Computed values

ordered WGe0.8Si1.2 (space group I4mm, no. 107) by MS0 (remark: doubtful: it includes the strain energy of another functional's geometry) → formation energy -0.07 eV/atom
Fe6Nb7 (space group R-3m, no. 166) by N12 → magnetic moment 0.58 μB/atom
RuMgAs (space group P4/nmm, no. 129), manganese incorporated on the ruthenium sublattice (MnRu), 1 of 8 replaced by DFT-PBEsol → density of states within about 0.4 eV of the Fermi level 0.508 states/eV per atom, spin polarisation near the Fermi level -0.35 %, net spin moment of the cell 2.074 μB, largest spin moment on one atom 2.108 μB
magnesium tetraboride(001) slab (space group Pnma, no. 62), 11.1 Å thick by PET-MAD-S 1.6 (machine-learned potential) → surface energy 2.28 J/m2
GaLa2Te (space group R-3m, no. 166) by MACE-MPA-0 (machine-learned potential) → elastic constant C44 34.86 GPa, Poisson's ratio (Hill average) 0.317, longitudinal speed of sound in a polycrystal 3.377 km/s, transverse speed of sound in a polycrystal 1.747 km/s, elastic Debye temperature 181.9 K
TlYSeTe(11-20) slab (space group P-6m2, no. 187), 4.2 Å thick by HSEsol → calculated band gap 2.88 eV
La6Te3SeS2 (space group C2/m), (010) surface, 12.9 Å film by DFT-PBEsol → surface energy 0.98 J/m2
In6IrSe2S (space group P1, no. 1) by DFT-PBEsol → bulk modulus 36 GPa
USSe (space group Pnma) by mBEEF → magnetic moment 0.67 μB/atom [observed: saturation moment per atom 0.3633 μB (2 K, SQUID magnetometry)]
Co8W (space group I4/mmm, no. 139) by DFT-PBEsol → elastic constant C13 210.4 GPa, elastic constant C33 359.7 GPa, elastic constant C44 180.8 GPa, largest spin moment on one atom 1.287 μB, Poisson's ratio (Hill average) 0.290, longitudinal speed of sound in a polycrystal 6.154 km/s
Cd3HgSe3Te (space group P3m1), neutral Cd interstitial, 32-atom cell by DFT-HSE06 → calculated widest gap near the Fermi level 0.461 eV, calculated gap between filled and empty levels 0.461 eV
Hf4PdCu (space group Cmmm), Fe substituting for Cu, 1 in 6 by r2SCAN+rVV10 (remark: doubtful: it includes the strain energy of another functional's geometry) → substitution energy 0.79 eV
In2RhIr(110) slab (space group Fm-3m, no. 225), 9.1 Å thick by DFT-HSE06 (remark: doubtful: it includes the strain energy of another functional's geometry) → surface energy 1.27 J/m2
Sn4TaSe10 (space group P-3m1, no. 164), bismuth incorporated on the tin sublattice (BiSn) (site 2 of 2), 1 of 12 replaced by rev-vdW-DF2 → density of states within about 0.4 eV of the Fermi level 0.252 states/eV per atom
In3Ca2(100) slab (space group Fdd2, no. 43), 10.8 Å thick by MS-PBEl → work function 3.22 eV
ScGeSe(100) slab (space group P4/nmm, no. 129), 7.3 Å thick by r2SCAN+rVV10 → ionization potential 5.24 eV
stannite-type copper cadmium tin sulphide, iodine incorporated on the sulfur sublattice (IS), 1 of 16 replaced by DFT-r2SCAN (remark: doubtful) → change in volume per atom 3.601 %
CaGeO3 wollastonite (space group P-1), Sc substituting for Ca (site 3 of 3), 1 in 6 by DFT-r2SCAN → substitution energy 1.20 eV
ordered Ga0.8Al0.2Sb (space group I-4m2, no. 119), neutral antisite antimony on the aluminum sublattice (SbAl), 50-atom simulation cell, with respect to the elemental phases by DFT-HSE06 (remark: doubtful: it includes the strain energy of another functional's geometry) → formation energy 2.30 eV
InMgSiN3 (space group Cc, no. 9), aluminum incorporated on the silicon sublattice (AlSi), 1 of 8 replaced by MS0 (remark: doubtful: it includes the strain energy of another functional's geometry) → substitution energy 1.87 eV
VMo3S5Se3 (space group P3m1, no. 156), neutral selenium vacancy (Vac_{Se}) (site 2 of 3), 36-atom simulation cell, with respect to the elemental phases by rVV10 → formation energy 2.46 eV
Fe5Co7 (space group P3m1), Ru substituting for Fe (site 5 of 5), 20% Ru by DFT-r2SCAN → density of states within about 0.4 eV of the Fermi level 0.928 states/eV per atom, spin polarisation near the Fermi level -58.05 %, net spin moment of the cell 22.29 μB, largest spin moment on one atom 2.736 μB
Ni2Co, (0001) thin film, approximately 12 Å thick, {111} in cubic notation, with platinum replacing the outermost nickel by DFT-PBEsol → work function 5.30 eV
VW3N4 (space group Imm2), (100) surface, 4.2 Å film by SevenNet-l3i5 (machine-learned potential) → surface energy 1.92 J/m2